Calculated properties

- Mn5RbS8 [C2/m]: SevenNet-l3i5 (machine-learned potential) volume 18.4 Å³ per atom
- CuHfTi [I4mm]: GGA-PBEsol volume 16.4 Å³ per atom
- Ga3InS8Sr2 [P222]: PET-MAD-S 1.6 (machine-learned potential) volume 24.4 Å³ per atom
- TiPt3S3Se5 [Cm]: r²SCAN+D3(BJ) volume 20.7 Å³ per atom
- RhSbO4 [I41md]: r²SCAN volume 11.2 Å³ per atom
- PtSe6SnZr [Cm]: rev-vdW-DF2 volume 24.0 Å³ per atom
- CoCu3Ni [Imm2]: GGA-PBEsol volume 10.9 Å³ per atom
- lutetium phosphate [P4/nbm]: r²SCAN volume 10.4 Å³ per atom [experiment: LuPO4 (I41/amd): volume = 11.45 Å³/atom (diffraction)]
- Cu3Zr [P63/mmc]: PET-MAD-S 1.6 (machine-learned potential) volume 14.4 Å³ per atom
- Ge4ScY [P2/c]: HSE volume 20.7 Å³ per atom
- IrTiV3Zr [R3m]: HSE volume 15.5 Å³ per atom
- CuIrS2 [P21/m]: SevenNet-0 (machine-learned potential) volume 18.7 Å³ per atom
- AsGa3In3P5 [Pm]: GGA-PBEsol volume 24.3 Å³ per atom
- Ga2OTi6 [Fm-3m]: r²SCAN volume 14.7 Å³ per atom
- UBN [Cmcm]: r²SCAN volume 11.4 Å³ per atom [experiment: volume = 11.75 Å³/atom (diffraction)]
- Ca3O8Sn2Sr [Amm2]: rigid-ion Morse (force field) volume 14.0 Å³ per atom